DFT results

FeGeNb (Pnma), (010)-oriented surface, 7.6 Å thick film | HSE06 | net spin moment 0.84 μ_B/atom
Ga5AlP5As (P3m1), neutral As-on-Ga antisite (site 3 of 5), 48-atom cell, from the pure elements | r2SCAN | defect formation energy 2.59 eV
Cs4ZnAs2 (R-3m), (11-20) surface, 9.2 Å film | HISS+SOC | ionisation energy 2.77 eV
EuI2 (Pnma) | PBEsol | net spin moment 2.33 μ_B/atom
ordered Ta0.5Nb0.5C (P-1), neutral v_C (site 2 of 5), pure-element reservoirs, 32-atom supercell | optB88-vdW (remark: doubtful: it includes the strain energy of another functional's geometry) | defect formation energy 0.52 eV
C2Nb2V, slab model of the (001) surface, around 11 Å in thickness, indices relative to the ordered structure's axes, outermost V exchanged for Cr | HSE06 | calculated bandgap energy 0.00 eV
As2NbSi2Ti (P4mm), neutral v_As (next to 4 As, 4 Nb and 1 Ti), 24 atoms per supercell | SCAN | D(E) averaged from about 0.4 eV below to about 0.4 eV above EF 0.387 states/eV per atom
hcp Ba, (0001)-oriented surface, 7.1 Å thick film | r²SCAN+D3(BJ) | work function φ 2.30 eV [observed: Ba (bcc, Im-3m): work function 2.49 eV (polycrystal)]
Mg2YPd4Al (R-3m), (11-20) surface, 9.0 Å film | r²SCAN+D3(BJ) (remark: doubtful: it includes the strain energy of another functional's geometry) | surface formation energy 1.48 J/m^2
Cu8GaGe2 (Immm) | HSE06 | D(E) averaged from about 0.4 eV below to about 0.4 eV above EF 0.222 states/eV per atom
MoTaW4 (P-3m1), neutral Ta_W (next to 3 Mo and 5 W), pure-element reservoirs, 36-atom supercell | OFR2 (remark: doubtful: it includes the strain energy of another functional's geometry) | defect formation energy -0.40 eV
TiO2-II (Pbcn), Lu substituting for Ti, 1 in 16 | r2SCAN | unit-cell parameter a 4.586 angstrom | cell parameter along the b axis 5.543 angstrom | lattice constant c 4.934 angstrom | doped-site bond distance d_avg, averaged over the 6 nearest neighbours 2.162 angstrom | relative variation of the volume per atom 2.254 %
MnTiF6 (Fm-3m), O substituting for F, 1 in 24 | HSE06 | unit-cell parameter a 7.907 angstrom | doped-site bond distance d_avg, averaged over the 2 nearest neighbours 1.772 angstrom | relative variation of the volume per atom -1.750 %
InSbSn (P3m1), (11-20)-oriented surface, 10.7 Å thick film | LDA (remark: doubtful: it includes the strain energy of another functional's geometry) | surface formation energy 0.53 J/m^2
BaS4Se2Ta2 (Cm) | HSE06 | calculated bandgap energy 1.74 eV
Cs4CdNi3F12 (R-3m) | PBEsol | maximum site-projected spin moment 1.654 Bohr magnetons
Ca4GeSe5 (I4), neutral F interstitial, 30-atom cell | r2SCAN | total magnetic moment per cell 1 Bohr magnetons | maximum site-projected spin moment 0.173 Bohr magnetons
Cu2GeSe4Zn (I-4) | PBEsol | volume 21.5 Å³ per atom [observed: Cu2GeSe4Zn (I-42m): volume 21.73 Å³/atom (diffraction)]
FeNi6Pd2 (C2/m), (010)-oriented surface, 3.6 Å thick film | r2SCAN | net spin moment 0.95 μ_B/atom
Cl6Cr2In (P-31m) | r2SCAN | D(E) averaged from about 0.2 eV below to about 0.2 eV above EF 0.779 states/eV per atom | spin polarisation near the Fermi level 100 %
IrNb2Rh (P4/mmm), Hf_Nb, substituted fraction x = 1/16 | r²SCAN+SOC | D(E) averaged from about 0.4 eV below to about 0.4 eV above EF 0.783 states/eV per atom
Au5Ga2Ge2 (C2/m), Cd_Ga, substituted fraction x = 1/6 | r²SCAN+SOC | D(E) averaged from about 0.4 eV below to about 0.4 eV above EF 0.333 states/eV per atom
FeLa2O6Sc (P-1), neutral O_i, 30 atoms per supercell | PBEsol (remark: not the ground state) | maximum change in position of a host atom 0.812 angstrom
B4CO4 (I-4), (110)-oriented surface, 16.1 Å thick film | LDA | ionisation energy 7.20 eV
Al2GaN5Sc2 (R3m), Ge_Al (site 2 of 2), substituted fraction x = 1/8 | LDA (remark: doubtful: it includes the strain energy of another functional's geometry) | substitutional energy 3.77 eV
VAu3 (P63/mmc) | r2SCAN (remark: not the ground state) | D(E) averaged from about 0.2 eV below to about 0.2 eV above EF 0.821 states/eV per atom | spin polarisation near the Fermi level 44.64 % | maximum site-projected spin moment 2.535 Bohr magnetons
FeGa3 (P42/mnm), S_Ga (3-fold site), substituted fraction x = 1/24 | r2SCAN (remark: doubtful) | unit-cell parameter a 6.192 angstrom | lattice constant c 6.475 angstrom | doped-site bond distance d_avg, averaged over the 3 nearest neighbours 2.320 angstrom | relative variation of the volume per atom -0.112 %
Ge3Ta4V (I4/mcm), (100)-oriented surface, 10.0 Å thick film | PBEsol | D(E) averaged from about 0.2 eV below to about 0.2 eV above EF 0.770 states/eV per atom
CuLaRhY (F-43m), (110)-oriented surface, 4.9 Å thick film | HSE06 | work function φ 2.55 eV
MoTa4, slab model of the (100) surface, ≈11-Å-thick layer, film plane {210} in the underlying cubic frame, outermost Ta exchanged for Nb | HSE06 | D(E) averaged from about 0.2 eV below to about 0.2 eV above EF 0.806 states/eV per atom
AgPt2 (I4/mmm), Pd_Pt, substituted fraction x = 1/18 | r²SCAN+SOC | D(E) averaged from about 0.4 eV below to about 0.4 eV above EF 0.853 states/eV per atom
O2V (I4/m), (101)-oriented surface, 8.1 Å thick film | LDA | net spin moment 0.32 μ_B/atom